* MgCdSe2 (space group R3m), -3.6% uniaxial strain along [0001], other dimensions held: SevenNet-0 (machine-learned potential) strain energy 8.097 meV atom⁻¹, σ_uniaxial (tensile > 0) -2.526 GPa
* trigonal barium disilicide: HSE06 (remark: without LO-TO splitting) highest phonon wavenumber at q = 0 (without LO–TO splitting) 412 cm-1; vs measured: BaSi2 (orthorhombic, Pnma): highest zone-centre phonon 486 cm⁻¹ (film, Raman microscopy)
* Hf3Ni2Cu (space group P4/mmm, #123): r2SCAN mean density of states in a window of roughly ±0.2 eV centred on E_F 0.943 states/eV per atom
* Heusler FeCo2Ge (space group Fm-3m, #225), uniaxial strain ∥ [111]: +1.6%, transverse dimensions constant: r2SCAN net magnetization 1.50 μ_B/atom; vs measured: unstrained FeCo2Ge (L2_1, Fm-3m): saturation moment per atom 1.43 μB
* Ca2MgTe3 (space group Immm, #71): r2SCAN average volume per atom 30.5 Å^3/atom
* La2ZnAgGe2 (space group P-6m2): HISS theoretical E_g 0.00 eV
* HfPdSi (space group P-62m, #189): r2SCAN average volume per atom 16.1 Å^3/atom; vs measured: HfPdSi (Pnma): volume 16.05 Å³/atom (diffraction)
* ordered Si0.5Ge0.5 (space group Fmmm, #69), at 3 GPa: HSE06 theoretical E_g 0.53 eV; vs measured: Si0.5Ge0.5 (alloy, amorphous): optical gap 1.45 eV (film, hydrogenated a-Si,Ge:H, about 50 at.% Ge, glow discharge, Tauc plot)
* ScLa (space group P-3m1, #164): PET-OMAD-S (machine-learned potential) heat of formation 0.05 eV/atom
* Sr4N2ClI (space group R-3m, #166): PBEsol average volume per atom 24.3 Å^3/atom
* RhCu2In (space group Cmmm, #65): MACE-MPA-0 (machine-learned potential) average volume per atom 14.7 Å^3/atom
* BaPt2Zn2 (space group I4/mmm, #139), at 2 GPa: r2SCAN average volume per atom 20.5 Å^3/atom
* Zr3CuZn2 (space group P4mm, #99): MACE-MPA-0 (machine-learned potential) compression modulus 88 GPa
* CsRb3H4Po4 (space group Imm2, #44): PBEsol average volume per atom 33.4 Å^3/atom
* V5Pd (space group Cmmm, #65), at 1.5 GPa: MACE-MPA-0 (machine-learned potential) minimum optical phonon frequency ω_min at the Γ point (imaginary modes negative) 111.5 cm-1
* HfZrNb2Si2 (space group I4mm, #107): LDA average volume per atom 17.2 Å^3/atom
* CdZn4S2Te3 (space group R3m), -1.6% biaxial strain in the (10-10) plane: PBEsol average volume per atom 25.0 Å^3/atom
* TiWGeSi3 (space group P4mm, #99): HSE06 mean density of states in a window of roughly ±0.2 eV centred on E_F 0.255 states/eV per atom
* 2H-molybdenum ditelluride (space group P6_3/mmc, #194): rev-vdW-DF2 minimum optical phonon frequency ω_min at the Γ point (imaginary modes negative) 24.75 cm-1, average lattice thermal conductivity at room temperature 15.88 W/(m K), lattice thermal conductivity perpendicular to the c axis at room temperature 22.54 W/(m K), lattice thermal conductivity (κ_xx + κ_yy + κ_zz)/3 at room temperature with one isotope per element 16.86 W/(m K); vs measured: thermal conductivity 19 W/(m K) (single crystal, in the basal plane, 300 K, beam-offset TDTR)
* Sn2Si3 (space group Imm2), at 3 GPa: PET-OMAD-S (machine-learned potential) (remark: without LO-TO splitting) highest phonon wavenumber at q = 0 (without LO–TO splitting) 468 cm-1
* ordered HgAs1.25P0.75 (space group P1, #1): HSE06 heat of formation 0.00 eV/atom
* Ga2Al3N3As2 (space group Imm2, #44): PBEsol average volume per atom 14.7 Å^3/atom
* Rb2TlInO4 (space group P2/m, #10), +2% equibiaxial strain in (010), other strain components zero: r2SCAN average nearest-neighbor distance 2.428 Å, shortest center-to-vertex distance in the In coordination polyhedron 2.257 Å, longest In–neighbour distance in the first coordination sphere 2.271 Å
* LaIn2AuO6 (space group P-1, #2): MACE-MPA-0 (machine-learned potential) compression modulus 116 GPa
* Li2SrI4 (space group C2/m): PBEsol hole effective mass (harmonic mean over directions) 0.845 m_e, G_H 4.15 GPa, Hill-averaged Young's modulus 11.09 GPa, ν_VRH 0.337, v_L (polycrystal) 2.095 km s⁻¹
* Cd4S2SeTe (space group I-42m, #121): r2SCAN hole effective mass (harmonic mean over directions) 0.276 m_e
* WTlOBr4 (space group C2/m, #12), (100) in-plane biaxial strain of -0.8%: r²SCAN+rVV10 mean density of states in a window of roughly ±0.2 eV centred on E_F 0.857 states/eV per atom, strain energy 1.594 meV atom⁻¹, mean biaxial stress (tension positive) -1.268 GPa
* OsTlCl6 (space group R-3m, #166): r2SCAN heat of formation -0.81 eV/atom
* Cs2CaCd2Se4 (space group C2/m, #12), -3% equibiaxial strain in (010), other strain components zero: PBEsol static dielectric constant κ 10.4
* Cd3Zn2SeTe4 (space group R3m, #160): r2SCAN theoretical E_g^dir 0.952 eV
* ScPdCuGe2 (space group I-4m2): PBEsol mean density of states in a window of roughly ±0.2 eV centred on E_F 0.360 states/eV per atom, G_H 39.72 GPa, Hill-averaged Young's modulus 107.7 GPa, C11 152.3 GPa, C12 97.00 GPa, C13 108.5 GPa
* RhAl5 (space group P-62m, #189): HSE06 mean density of states in a window of roughly ±0.2 eV centred on E_F 0.475 states/eV per atom